Simulation summary

| Crystal | Space group | System | Functional | Remark | Result | lab value |
|---|---|---|---|---|---|---|
| CrTiHfN3 | I4mm, No. 107 | strained +6.75% in shear between [110] and [001] | r²SCAN | - | magnetic moment 0.37 μB/atom | - |
| HgSbSe2 | R-3m, No. 166 | - | SevenNet-0 (machine-learned potential) | - | ΔH_f -0.13 eV/atom | - |
| ordered Mg0.75Zn0.25O | Cmmm, No. 65 | uniaxial strain ε = -0.8% along [010] | PBEsol | - | frequency of the lowest Γ-point optical mode (negative values denote imaginary frequencies) 148.3 cm⁻¹ | - |
| zirconium disulfide (ZrS2) | P-3m1, No. 164 | (0001) biaxial strain, ε_∥ = -1.5%, ε_⊥ = 0 | GW (G0W0@PBEsol) | - | theoretical band gap 1.28 eV | unstrained ZrS2 (P-3m1): band gap 1.82 eV |
| A15 Mo3Ga | - | (110) biaxial strain, ε_∥ = +2.4%, ε_⊥ = 0 | PET-OMAD-S (machine-learned potential) | - | E_strained − E_unstrained 26.73 meV/atom; ⟨σ_∥⟩ (tension positive) 11.48 GPa | - |
| gray tin (tin) | - | - | rev-vdW-DF2 | - | K_0 33 GPa | bulk modulus 42.5 GPa (semiconducting form) |
| TaNb2VO10 | Pm, No. 6 | - | PBEsol | - | ΔH_f -2.68 eV/atom | - |
| Al2NP | P3m1 | +1.2% biaxial strain in the (0001) plane | HSE06 | - | theoretical smallest direct gap 0.310 eV | - |
| HfTaNbTiO8 | Cmm2, No. 35 | - | BLYP | - | electronic density of states near the Fermi level (within about 0.4 eV) 0.471 states/eV per atom; spin polarization near the Fermi level 42.96 %; largest local spin magnetic moment μ_spin 0.678 Bohr magnetons | - |
| NbTaCSi | R3m | at 5 GPa | PET-OMat-S (machine-learned potential) | - | volume 13.9 Å³ per atom | - |
| Mg4CdNiO6 | P2/m, No. 10 | - | LDA | - | ΔH_f -2.31 eV/atom | - |
| titanium(III) oxychloride (TiOCl) | - | ultrathin sheet | PBE | - | vacuum work function 5.29 eV | - |
| strontium hafnate (SrHfO3) | Imma, No. 74 | -3% isotropic strain within the (001) plane | PBE | - | maximum distance from O to its first-shell neighbors 2.089 Å; strain along the (001) plane normal 1.892 % | - |
| copper indium oxide (CuInO2) | P-6m2, No. 187 | - | PBEsol | - | crystallographic density D_x 6.622 g/cm3; mean nearest-neighbor separation 2.156 Å; a-axis lattice constant 3.735 Å; lattice constant c 4.366 Å; mean bond length between the In site and its 5 nearest neighbours 2.167 Å | - |
| ZnCd5Te6 | P31m, No. 157 | +2% isotropic strain within the (0001) plane | WC | - | volume 33.4 Å³ per atom | - |
| Ga3Al2As5 | Imm2 | - | rSCAN | - | electron band mass 0.09 m_e | - |
| TmFe2Co2C | Cmm2, No. 35 | - | PBE | - | volume 12.1 Å³ per atom | - |
| Cr3Nb3Si2 | R32, No. 155 | - | PBEsol | - | electronic density of states near the Fermi level (within about 0.2 eV) 0.520 states/eV per atom | - |
| tetragonal lanthanum oxychloride | P4/nmm, No. 129 | - | r²SCAN | - | volume 19.6 Å³ per atom | volume 19.47 Å³/atom (293 K, diffraction) |
| aluminum tantalate (AlTaO4) | Cmmm, No. 65 | - | PBE | - | theoretical smallest direct gap 1.900 eV | - |
| Bi2AlFeO6 | R3, No. 146 | uniaxial ε_[0001] = +3%, ε_⊥ = 0 | PBEsol | not the ground state | mean nearest-neighbor separation 1.992 Å; minimum first-shell distance around Bi 2.278 Å; maximum distance from Bi to its first-shell neighbors 2.500 Å | - |
| Co3NiAl4 | R3, No. 146 | uniaxial strain ε = -1% along [11-20] | PBE | - | volume 12.1 Å³ per atom | - |
| GeSiO4 | F-43m | - | PBE | - | crystallographic density D_x 2.369 g/cm3; mean nearest-neighbor separation 1.636 Å; a-axis lattice constant 7.730 Å; mean bond length between the Ge site and its 4 nearest neighbours 1.730 Å | - |
| Ca2SeTe | R-3m | -2% biaxial strain in the (10-10) plane | PBE | - | E_strained − E_unstrained 6.492 meV/atom; ⟨σ_∥⟩ (tension positive) -1.770 GPa | - |